DFT (PBE) gives Li2MnV3O8 (space group P6_3mc) a formation energy of -2.23 eV per atom.

DFT (PBE) gives Sn6S3Se2Te (space group P4/mmm) a formation energy of -0.35 eV per atom.

MACE-MPA-0 (machine-learned potential) gives SiGe (space group R3m) a formation energy of 0.01 eV per atom.

r2SCAN meta-GGA predicts that FeNiO2 (space group P3m1) (remark: doubtful: it includes the strain energy of another functional's geometry) has a formation energy of -1.17 eV per atom.

DFT (PBE) gives HfWCSi (space group R3m) (remark: doubtful: it includes the strain energy of another functional's geometry) a formation energy of -0.31 eV per atom.

DFT-LDA gives TeMoO6 (space group P4mm) (remark: doubtful: it includes the strain energy of another functional's geometry) a formation energy of -1.70 eV per atom.

LAK gives Ba2AuSbTe4 (space group Pmmm) (remark: doubtful: it includes the strain energy of another functional's geometry) a formation energy of -0.79 eV per atom.

MACE-MPA-0 (machine-learned potential) gives HfFeCoNi (space group P4mm) a formation energy of -0.17 eV per atom.

DFT (PBE) gives Pb5Sn5S6Te4 (space group Cm) a formation energy of -0.43 eV per atom.

SCAN gives RuFe (space group Pm-3m) (remark: doubtful) a formation energy of 0.09 eV per atom.

DFT (PBEsol) predicts that C14 YRu2 has a formation energy of -0.27 eV per atom.

r2SCAN meta-GGA predicts that rock salt hafnium nitride (space group Fm-3m) has a formation energy of -1.88 eV per atom. Experimentally, it has a formation enthalpy of -373.6 kJ/mol (298 K, Kubaschewski thermochemical tables).

LAK gives lead iron tantalate (space group P4/mmm) (remark: not the ground state; doubtful: it includes the strain energy of another functional's geometry) a formation energy of -2.16 eV per atom.

SevenNet-l3i5 (machine-learned potential) gives Pb3ZrTi2O9 (space group P4mm) a formation energy of -2.34 eV per atom.

DFT (PBE) gives Li2TaNbO6 (space group C2/c) (remark: doubtful: it includes the strain energy of another functional's geometry) a formation energy of -2.63 eV per atom.

DFT (PBEsol) predicts that Fe5Co3Pt2 (space group P4/mmm) has a formation energy of -0.08 eV per atom.

MACE-MPA-0 (machine-learned potential) gives Cu3In2GaO6 (space group P-3m1) a formation energy of -1.30 eV per atom.

r2SCAN+D3(BJ) gives Mo4SSeTe6 (space group Pm) a formation energy of -0.42 eV per atom.

PET-OMat-S (machine-learned potential) predicts that WPtSe4 (space group Pmn2_1) (remark: doubtful: it includes the strain energy of another functional's geometry) has a formation energy of -0.23 eV per atom.

DFT (PBEsol) gives Au2I3 (space group R-3c) a formation energy of -0.08 eV per atom.

DFT (PBE) gives Hg3S2Se (space group P3m1) (remark: doubtful: it includes the strain energy of another functional's geometry) a formation energy of -0.19 eV per atom.

PBE+U predicts that KSrMnO3 (space group Cmce) has a formation energy of -2.25 eV per atom.

PET-OMat-S (machine-learned potential) predicts that Ru3Ni2Ge2Si3 (space group Cmmm) (remark: doubtful: it includes the strain energy of another functional's geometry) has a formation energy of -0.36 eV per atom.

DFT (PBEsol) predicts that Ta2NbN3 (space group Imm2) (Imm2 order with 42% unlike pairs) has a formation energy of -1.37 eV per atom.